Calculated properties

With DFT (PBE), we obtain for B2 RuZr a density of states within about 0.2 eV of the Fermi level of 0.298 states/eV per atom, a mean Fermi velocity of 6.376 10⁵ m/s, a Drude plasma energy (mean over directions) of 4.974 eV and a resistivity times mean free path, ρλ (mean over directions) of 15.62 10⁻¹⁶ Ω m².
Measurements on Au (Fm-3m) at ambient pressure find a band gap of 0 eV (a metal, no gap). Calculations on cubic Au in Fm-3m, No. 225 (at 6 GPa) with DFT (PBE) yield a calculated band gap of 0.00 eV.
Experiment gives CaSb2Zn2 (trigonal CaAl2Si2 type, P-3m1) at ambient pressure a = 4.434, c = 7.449 Å (173 K, single crystal x-ray diffraction). Calculations on trigonal CaSb2Zn2 in P-3m1, No. 164 (at 1.5 GPa) with r2SCAN meta-GGA yield a lattice constant a of 4.404 Å, a lattice constant c of 7.375 Å, a density of 5.554 g/cm³, a mean distance to the nearest neighbour of 2.772 Å, a shortest distance from Ca to its first shell of neighbours of 3.172 Å and a longest distance from Ca to its first shell of neighbours of 3.172 Å.
As measured, Ta (Im-3m) has a plasma energy of 6.2 eV. Calculations on body-centered cubic Ta with AM05 yield a density of states within about 0.2 eV of the Fermi level of 1.295 states/eV per atom, a mean Fermi velocity of 6.145 10⁵ m/s, a Drude plasma energy (mean over directions) of 9.103 eV and a resistivity times mean free path, ρλ (mean over directions) of 4.133 10⁻¹⁶ Ω m².